Compound & Space group & Case & Functional & Remark & Result & observed \\
\hline
ZrTa2WC4 & #65 & - & PW91 & - & density of states within about 0.2 eV of the Fermi level 0.307 states/eV per atom & - \\
Rh & #225 & - & DFT-r2SCAN & - & volume 14 Å³ per atom & volume = 13.75 Å³/atom (diffraction) \\
Fe2CoNi5 & #123 & - & DFT-PBEsol & - & lattice constant a 4.905 Å; lattice constant c 3.524 Å; density 9.089 g/cm³; mean distance to the nearest neighbour 2.450 Å & - \\
Li2TaNbO6 & C2/m & - & SCAN & doubtful: it includes the strain energy of another functional's geometry & energy relative to the C2 order -0.116 meV/atom & - \\
NbMoS4 & #164 & - & GFN1-xTB (tight binding) & doubtful: it relaxed to a cell whose proportions differ from the given one's by over 8% & computed band gap 0.0 eV & - \\
cotunnite-type CaH2 & Pnma & -2.4% biaxial strain in the (010) plane, other dimensions held & PET-OMat-S (machine-learned potential) & - & energy relative to the unstrained cell 5.101 meV/atom; mean in-plane stress, positive in tension -2.983 GPa & - \\
Be2Zn2S3Se & P3m1 & - & PET-OMat-S (machine-learned potential) & - & lowest optical phonon at the zone centre (negative if imaginary) 50.43 cm⁻¹ & - \\
InAl2N3 & Cm & +1.6% biaxial strain in the (100) plane & HSE06@PBE & - & computed band gap 2.8 eV & - \\
HgSnN2 & #187 & - & PBE+D3(BJ) & - & mean Fermi velocity 3.251 10⁵ m/s & - \\
CdHgS2 & #156 & +2% strain along [11-20], no Poisson relaxation & HSE03 & - & computed band gap 0.9 eV & - \\
Ta2WMoS8 & #8 & (001) plane strained biaxially by +0.8% & DFT-r2SCAN & - & density of states within about 0.4 eV of the Fermi level 0.369 states/eV per atom & - \\
MoReC2Se2 & P2/m & - & r2SCAN+rVV10 & - & density of states within about 0.2 eV of the Fermi level 0.361 states/eV per atom & - \\